With r2SCAN meta-GGA, we obtain for bromine incorporated on the selenium sublattice (site 1 of 3) in La3CuSnSe7 (lanthanum copper tin selenide) (P63) (1 in every 14 substituted) a lattice constant a of 10.55 Å, a lattice constant c of 6.844 Å, a mean distance from the doped site to its nearest neighbour of 2.942 Å and a change in volume per atom of 3.035 %.
With r2SCAN meta-GGA, we obtain for the Ti-Pd-Ni-Al compound TiPdNiAl (F-43m) a lattice constant a of 6.045 Å, a density of 7.214 g/cm³, a mean distance to the nearest neighbour of 2.618 Å and a shortest distance between two atoms of 2.618 Å.
With HSE06 hybrid DFT, we obtain for titanium incorporated on the indium sublattice (next to 4 P) in ordered In0.8Al0.2P0.6Sb0.4 (I-4m2) (1 in every 12 substituted) a lattice constant a of 4.302 Å, a lattice constant c of 30.14 Å, a mean distance from the doped site to its 4 nearest neighbours of 2.493 Å and a change in volume per atom of -0.742 %.
With DFT (PBEsol), we obtain for AuSnBi (P3m1) a lattice constant a of 4.222 Å, a lattice constant c of 5.046 Å, a density of 11.19 g/cm³, a mean distance to the nearest neighbour of 2.794 Å and a shortest distance between two atoms of 2.757 Å.
Calculations on Ge substituting for Sn in In2SnS (I-42d) (1 in 8) with r2SCAN meta-GGA yield a lattice constant a of 6.208 Å, a lattice constant c of 12.72 Å, a mean distance from the doped site to its 4 nearest neighbours of 2.638 Å and a change in volume per atom of -1.400 %.
With r2SCAN meta-GGA, we obtain for Ru3Co3Ge2Si4 (Amm2) a lattice constant a of 5.805 Å, a lattice constant b of 4.095 Å and a lattice constant c of 12.19 Å.
With DFT (PBEsol), we obtain for BaSc2As2 (barium scandium arsenide) (I4/mmm) a lattice constant a of 4.391 Å, a lattice constant c of 13.36 Å, a density of 4.860 g/cm³, a mean distance to the nearest neighbour of 2.876 Å and a shortest distance between two atoms of 2.702 Å.
Calculations on nickel incorporated on the titanium sublattice in L12 TiPd3 (1 in every 8 substituted) with r2SCAN meta-GGA yield a lattice constant a of 3.890 Å, a mean distance from the doped site to its 12 nearest neighbours of 2.754 Å and a change in volume per atom of -0.620 %.
Calculations on Cu substituting for Zn (site 4 of 5) in MgZn5S4Se2 (Cm) (1 in 10) with r2SCAN meta-GGA yield a lattice constant a of 20.36 Å, a lattice constant b of 3.854 Å, a lattice constant c of 6.404 Å, a mean distance from the doped site to its 4 nearest neighbours of 2.355 Å and a change in volume per atom of -0.911 %.
Experiment gives LiH3O2 (C2/m) a = 7.37, b = 8.26, c = 3.19 Å (diffraction, on the paper's own axes) and a density of 1.51 g/cm³ (monoclinic). With HSE06+D3, we obtain for LiH3O2 (C2/m) a lattice constant a of 7.269 Å, a lattice constant b of 8.193 Å, a lattice constant c of 3.114 Å, a density of 1.597 g/cm³, a mean distance to the nearest neighbour of 1.147 Å and a β of the conventional cell of 109.8 °.
With r2SCAN meta-GGA, we obtain for BaMg3La2 (P4/mmm) a lattice constant a of 4.072 Å, a lattice constant c of 12.54 Å, a density of 3.897 g/cm³, a mean distance to the nearest neighbour of 3.508 Å and a shortest distance between two atoms of 3.446 Å.
Calculations on the V-Cr compound VCr (Cmmm) with r2SCAN meta-GGA yield a lattice constant a of 2.899 Å, a lattice constant b of 4.197 Å, a lattice constant c of 3.989 Å, a density of 7.042 g/cm³, a mean distance to the nearest neighbour of 2.466 Å and a shortest distance between two atoms of 2.466 Å.
With r2SCAN meta-GGA, we obtain for Ga substituting for Si (next to 3 C) in Ge2SiC (Pm) (1 in 6) a lattice constant a of 6.344 Å, a lattice constant b of 3.489 Å, a lattice constant c of 8.720 Å, a mean distance from the doped site to its 3 nearest neighbours of 2.112 Å and a change in volume per atom of 0.771 %.
Calculations on the Sc-Pd-Cu-Ga compound Sc4PdCu2Ga (R-3m) with r2SCAN meta-GGA yield a lattice constant a of 4.636 Å, a lattice constant c of 22.77 Å, a density of 5.679 g/cm³, a mean distance to the nearest neighbour of 2.818 Å and a shortest distance between two atoms of 2.807 Å.
Calculations on NaAgC2 (sodium silver carbide) (P4/mmm) with HSE06 hybrid DFT yield a lattice constant a of 3.786 Å, a lattice constant c of 5.328 Å, a density of 3.367 g/cm³, a mean distance to the nearest neighbour of 1.817 Å and a shortest distance between two atoms of 1.237 Å.
With r2SCAN meta-GGA, we obtain for Nb substituting for W (next to 5 S and 1 Te) in a sheet of W2S3Te (1 in 12) a lattice constant a of 3.294 Å, a lattice constant b of 5.672 Å, a height between the outermost atoms of 3.501 Å, a mean distance from the doped site to its 6 nearest neighbours of 2.520 Å and a change in area per atom of 1.439 %.